Computed values

| Formula | Theory | Volume [Å³ per atom] | measured |
|---|---|---|---|
| B31 NiSi | DFT-PBE | 12.2 | volume = 12.09 Å³/atom (diffraction) |